Calculated properties

L12 Pt3Ni [Pm-3m]
functional: MACE-MPA-0 (machine-learned potential)
remark: without LO-TO splitting
highest optical phonon frequency at Γ: 193 cm⁻¹

Mg5Zn [R32]
functional: PBEsol
(ρλ)_c: 10.33 10⁻¹⁶ Ω m²

Mo2Pt2Se7Te [P3m1]
functional: rVV10
E_f: -0.26 eV/atom

Sc2TeS2 [Cc]
functional: PET-OMAD-S (machine-learned potential)
cell volume per atom: 22.5 Å^3/atom

MgZnS2 [P3m1]
functional: B3LYP
calculated bandgap energy: 3.94 eV

Nb4CuAl [I422]
functional: r2SCAN
lattice constant a: 6.285 angstrom
lattice parameter c: 5.073 angstrom
density: 7.660 g/cc
average distance from each atom to its closest neighbor: 2.643 angstrom
average bond length from Al to its 10 closest atoms: 2.664 angstrom

chalcopyrite CuGaSe2 [I-42d], under uniaxial strain of +1.6% in the [100] direction
functional: HSE06
cell volume per atom: 22.3 Å^3/atom
experiment: unstrained CuGaSe2 (I-42d): volume 21.76 Å³/atom (293 K, diffraction)

Sr3GaO [Pm-3m]
functional: PBEsol
bulk modulus K: 43 GPa

NbRu2Mo5 [I4/mmm]
functional: PET-OMAD-S (machine-learned potential)
remark: without LO-TO splitting
highest optical phonon frequency at Γ: 259 cm⁻¹

Mg2PtZn [P6_3/mmc]
functional: SevenNet-0 (machine-learned potential)
cell volume per atom: 17.9 Å^3/atom

InAl3P4 [Amm2], at 3 GPa
functional: PBEsol
remark: without LO-TO splitting
highest optical phonon frequency at Γ: 451 cm⁻¹

Al2SiTe [I-42d]
functional: r2SCAN
bulk modulus K: 59 GPa

fluorite CaF2, under uniaxial strain of +2% in the [110] direction
functional: HISS
calculated bandgap energy: 10.52 eV
experiment: unstrained CaF2 (Fm-3m): band gap 12.0 eV (approximate value)

HfOHI [R-3m]
functional: TASK
hole conductivity effective mass (directional harmonic mean): 0.500 m0

Al3BN2P2 [P-4m2]
functional: LDA
C33: 221.9 GPa
C44: 131.4 GPa
ν (Hill average): 0.232
Vickers hardness (empirical model): 15.15 GPa
longitudinal sound velocity v_l (polycrystalline): 9.770 km s⁻¹
polycrystalline transverse sound velocity: 5.771 km s⁻¹

Sc2Ag3 [I4/mmm]
functional: optB88-vdW
remark: doubtful: it includes the strain energy of another functional's geometry
E_f: -0.31 eV/atom

Sc2GaP [Cmcm], +0.5% equibiaxial strain in (001)
functional: MACE-MPA-0 (machine-learned potential)
cell volume per atom: 19.8 Å^3/atom

Sr2IrPtC2 [Pmmm]
functional: optB86b-vdW
N(E) within ~0.4 eV of E_F: 0.406 states/eV per atom

CdAg2VS4 [I-4]
functional: PBEsol
cell volume per atom: 21.9 Å^3/atom

Y2In2AlN5 [R-3m]
functional: r2SCAN
remark: doubtful
CBM effective mass: 0.42 m0

Ga7AlS8 [P3m1], +1% uniaxial strain along [11-20]
functional: r²SCAN+rVV10
ΔE vs. the undeformed cell: 0.744 meV atom⁻¹
longitudinal stress in uniaxial tension (+) or compression (−): 1.100 GPa

Zn8SeTe7 [P3m1], -3% (10-10) biaxial strain, out-of-plane dimension fixed
functional: HSE06
softest optical mode frequency at q = 0 (negative if unstable): 20.00 cm⁻¹

YAuOS [Cmme]
functional: HSE06
calculated bandgap energy: 1.15 eV

NaSr2AsO [P4/mmm]
functional: WC
CBM effective mass: 0.19 m0

BaPbHf2O6 [Imm2]
functional: PBEsol
hole conductivity effective mass (directional harmonic mean): 1.159 m0

SrIrRhS6 [P312]
functional: AM05
N(E) within ~0.2 eV of E_F: 0.548 states/eV per atom

Ba2Sc2Ag2SeS5 [Cm]
functional: MACE-MPA-0 (machine-learned potential)
bulk modulus K: 54 GPa

MgGe2I6 [C2/m]
functional: SCAN+rVV10
E_f: -0.85 eV/atom

SnSi2Ge3 [I-4m2], under uniaxial strain of +1% in the [001] direction
functional: PET-OMat-S (machine-learned potential)
cell volume per atom: 24.5 Å^3/atom

Ca3Al2Te6 [R3], -1% equibiaxial strain in (0001)
functional: PBEsol
remark: without LO-TO splitting
highest optical phonon frequency at Γ: 329 cm⁻¹

Ca2CdIn [P4/mmm]
functional: r2SCAN
cell volume per atom: 28.0 Å^3/atom

triclinic CaGe2O5, +1% equibiaxial strain in (100)
functional: PET-OMat-S (machine-learned potential)
softest optical mode frequency at q = 0 (negative if unstable): 87.32 cm⁻¹